Simulation summary

Task: estimate the PBEsol result for orthorhombic ordered Ta0.25Nb0.75As0.5P0.5 (space group Pmm2, orthorhombic) (+1.2% uniaxial strain along [001]).
Answer: near-Fermi-level density of states (DOS, window half-width ≈ 0.2 eV) 0.170 states/eV per atom, strain energy 1.379 meV/atom and σ_uniaxial (tensile > 0) 2.271 GPa

Task: estimate the PBE result for tetragonal YScLa2O6 (space group P4/mmm, tetragonal) (remark: doubtful).
Answer: mh* (harmonic average over directions) 0.714 m0

Task: estimate the r2SCAN result for a nanosheet of CrI3.
Answer: ionization energy 6.14 eV

In experiments on Ga4GeO8 (C2/m) at ambient pressure, the volume is 10.84 Å³/atom (diffraction).
Q: What does PBE give for alpha-Ga4GeO8 (space group C2/m) (at 12 GPa)?
A: The volume is 10.4 Å³ per atom.

Q: What does PBE give for orthorhombic MoW2Si6 (space group C222, orthorhombic) (-3% biaxial strain in the (010) plane)?
A: The volume is 13.0 Å³ per atom.

Task: estimate the SevenNet-0 (machine-learned potential) result for Co4GeSi3 (space group P21).
Answer: volume 11.2 Å³ per atom

Q: What does PBE give for TiTaAl6 (space group Cmmm) (+3% biaxial strain in the (001) plane, other dimensions held)?
A: The near-Fermi-level density of states (DOS, window half-width ≈ 0.2 eV) is 0.294 states/eV per atom.

Task: estimate the MACE-MPA-0 (machine-learned potential) result for monoclinic Pt4WNb3Si4 (space group Pm, monoclinic).
Answer: bulk modulus B 268 GPa

Experimentally, unstrained VO2 (P21/c) has a volume of 9.79 Å³/atom (diffraction).
Q: What does PET-OMat-S (machine-learned potential) give for orthorhombic VO2 (space group Pmc21, orthorhombic) (+3% biaxial strain in the (001) plane) (remark: not the ground state)?
A: The volume is 11.5 Å³ per atom.

Q: What does PBEsol give for tetragonal ordered PbZr0.5Hf0.5O3 (space group I4mm, tetragonal)?
A: The volume is 14.2 Å³ per atom.

Task: estimate the PBE result for trigonal ZnSiN2 (space group P3m1, trigonal).
Answer: me* 0.21 m0

Task: estimate the r2SCAN result for orthorhombic ordered Mg0.125Zn0.875O (space group Amm2, orthorhombic).
Answer: calculated lowest direct bandgap 1.404 eV

Q: What does PBEsol give for HfZrGe2O8 (space group I-4) (+1.5% biaxial strain in the (001) plane)?
A: The strain energy is 6.436 meV/atom and the average in-plane stress (σxx + σyy)/2 (tensile > 0) is 6.824 GPa.

Q: What does PBEsol give for hexagonal TlSe (space group P63/mmc, hexagonal) (+1% biaxial strain in the (0001) plane, other dimensions held)?
A: The near-Fermi-level density of states (DOS, window half-width ≈ 0.2 eV) is 0.529 states/eV per atom and the mean magnitude of the group velocity on the Fermi surface is 5.518 10⁵ m/s.

Experiment gives unstrained GaN (P63mc) a volume of 11.52 Å³/atom (diffraction).
Q: What does LDA give for NaCl-type GaN (-4.5% biaxial strain in the (001) plane)?
A: The volume is 8.9 Å³ per atom.

Task: estimate the r2SCAN+rVV10 result for tetragonal TiSnTa2O8 (space group I-42m, tetragonal) (remark: doubtful).
Answer: me* 1.00 m0